We ran r2SCAN0 on AgGaSe₂O₈ in C2/m, #12 (same cell size and shape as AgInSe₂O₈) and found that its calculated E_g^dir is 4.250 eV. When B₃NP₂ in Imm2, #44 (uniaxial strain ∥ [001]: +2.4%) is calculated with evGW@r2SCAN, the calculated E_g^dir is 2.231 eV. We ran rVV10 on BeS in P-3m1, #164 (same cell size and shape as BeSe) and found that its lowest Γ-point phonon frequency excluding acoustic modes (imaginary reported as negative) is 160.2 cm-1. When Mg₂Zn₃Se₃S₂ in Cm, #8 is calculated with r2SCAN meta-GGA, the average high-frequency dielectric constant is 5.142 and the n_∞ (orientational average) is 2.268. We ran DFT (PBEsol) on CV₂ in P-3m1, #164 (remark: without LO-TO splitting) and found that its highest Γ-point phonon frequency is 703 cm-1. We ran WC on Rb₂AuCl in P4/mmm, #123 (remark: without LO-TO splitting) and found that its highest Γ-point phonon frequency is 114 cm-1. Experimentally, unstrained AlB2 (AlB2 type, P6/mmm) has a = 3.009, c = 3.262 Å. Experimentally, unstrained AlB2 (hexagonal, P6/mmm) has a density of 3.19 g/cm³ (X-ray). When AlB₂ in P6/mmm, #191 (uniaxial strain ∥ [11-20]: +1.2%) is calculated with r2SCAN meta-GGA, the c is 3.264 Å, the density is 3.152 g/cm³, the average nearest-neighbor distance ⟨d_NN⟩ is 1.943 Å, the d_min(B–first shell) is 1.727 Å, the distance from boron to the furthest atom in its first coordination sphere is 1.743 Å and the average transverse strain is -0.055 %. When TiNiCuAl in F-43m is calculated with PBEsol+DMFT, the largest long-lived d-shell local moment in the paramagnetic state is 0.097 μ_B, the highest instantaneous on-site magnetic moment of the d electrons is 1.636 μ_B and the quasi-particle mass in units of the bare band mass is 1.198. When Eu₂PdCuP₂ in P-6m2, #187 is calculated with DFT (PBEsol), the electronic density of states near the Fermi level (within about 0.2 eV) is 2.321 states/eV per atom, the spin polarization near the Fermi level is 95.55 %, the polycrystalline shear modulus in the Voigt-Reuss-Hill approximation is 49.67 GPa, the isotropic Young's modulus in the Voigt–Reuss–Hill (VRH) scheme is 126.0 GPa, the elastic stiffness coefficient c11 is 188.3 GPa and the elastic stiffness coefficient c12 is 76.22 GPa. Experimentally, LaOBr (P4/nmm) at ambient pressure has a volume of 21.31 Å³/atom (diffraction). When LaOBr in P4/nmm (at 1 GPa) is calculated with LDA+SOC, the atomic volume is 20 Å3/atom. We ran DFT (PBEsol) on Sc₂ZrGa in Pmm2, #25 and found that its ΔH_f is -0.3 eV per atom. When CrMn₂Ru in Fm-3m, #225 is calculated with MACE-MPA-0 (machine-learned potential) (remark: without LO-TO splitting), the highest Γ-point phonon frequency is 204 cm-1. When YLa in P-3m1, #164 is calculated with HSE06 hybrid DFT, the elastic stiffness coefficient c44 is 13.11 GPa, the VRH Poisson's ratio is 0.293, the polycrystalline P-wave velocity is 3.154 km/s, the transverse sound velocity v_t of the polycrystalline aggregate is 1.706 km/s and the Debye temperature from elastic wave velocities is 170.8 K. When InGa₄P₃As₂ in R3m, #160 (uniaxial strain ∥ [11-20]: +1%) is calculated with HSE06 hybrid DFT, the lowest Γ-point phonon frequency excluding acoustic modes (imaginary reported as negative) is 45.91 cm-1. We ran MS1 on V2Fe in Fmmm and found that its net spin moment is 0.2 Bohr magnetons per atom. When Pd₂PtAu in P4/mmm, #123 is calculated with PET-OMat-S (machine-learned potential), the elastic stiffness coefficient c44 is 56.39 GPa, the VRH Poisson's ratio is 0.395, the polycrystalline P-wave velocity is 3.778 km/s, the transverse sound velocity v_t of the polycrystalline aggregate is 1.571 km/s and the Debye temperature from elastic wave velocities is 210.1 K. When Ca₃N₂ in P-3m1, #164 is calculated with DFT (PBEsol), the atomic volume is 17 Å3/atom. We ran r2SCAN meta-GGA on Lu₂B₃C in Imm2, #44 (remark: without LO-TO splitting) and found that its highest Γ-point phonon frequency is 842 cm-1. We ran r2SCAN meta-GGA on SrIrFeB2 in I-4m2 and found that its electronic density of states near the Fermi level (within about 0.2 eV) is 0.600 states/eV per atom, its spin polarization near the Fermi level is -76.87 % and its largest single-site spin moment (m_max) is 1.356 μ_B. When Sb₂AlNAs₂ in P3m1, #156 is calculated with DFT (PBEsol) (remark: without LO-TO splitting), the highest Γ-point phonon frequency is 396 cm-1. When MoCu2Ni in P4/mmm (on the lattice of MoRu2Ni) is calculated with MACE-MPA-0 (machine-learned potential), the lowest Γ-point phonon frequency excluding acoustic modes (imaginary reported as negative) is -69.04 cm-1. We ran r2SCAN meta-GGA on LaAuSe₂ in C2/m, #12 ((001)-plane biaxial strain: -2%) and found that its lowest Γ-point phonon frequency excluding acoustic modes (imaginary reported as negative) is 41.21 cm-1, its average high-frequency dielectric constant is 7.118 and its n_∞ (orientational average) is 2.668. We ran HISS+SOC on BaLaF₅ in C2/c, #15 (remark: doubtful) and found that its harmonic mean of the directional hole effective masses is 2.480 m_0. We ran DFT-LDA on Y₂Pt₃RhAl₂ in P3m1, #156 and found that its atomic volume is 18 Å3/atom. When Co₄CdInGe₄ in C2/m, #12 is calculated with r2SCAN meta-GGA, the atomic volume is 15 Å3/atom. When Na₂InRhCl₆ in R3, #146 (same cell size and shape as Na₂LiRhCl₆) is calculated with r2SCAN+D3(BJ), the net spin moment is 0.2 Bohr magnetons per atom. We ran r2SCAN+D3(BJ)-ATM on Cs₂TeCl₄IBr in I4mm, #107 and found that its electron band mass is 0.49 m_0. We ran SCAN+rVV10 on HgSiTe in Pmmn, #59 (same cell size and shape as HgSiSe) and found that its electronic density of states near the Fermi level (within about 0.2 eV) is 0.370 states/eV per atom. We ran rMS-RPBEl on YScAu₂O₆ in P2/m, #10 (remark: doubtful) and found that its harmonic mean of the directional hole effective masses is 0.978 m_0. When ZrTiSnS₆ in Cm, #8 is calculated with r2SCAN+rVV10, the electron band mass is 0.74 m_0. We ran r2SCAN meta-GGA on CsGaS₂-mC16 and found that its calculated band gap E_g is 3.8 eV. We ran HSE06 hybrid DFT on TiNi₂ in Cmcm, #63 and found that its electronic density of states near the Fermi level (within about 0.4 eV) is 0.484 states/eV per atom and its maximum zone-centre vibrational frequency of the computational cell is 299.8 cm-1.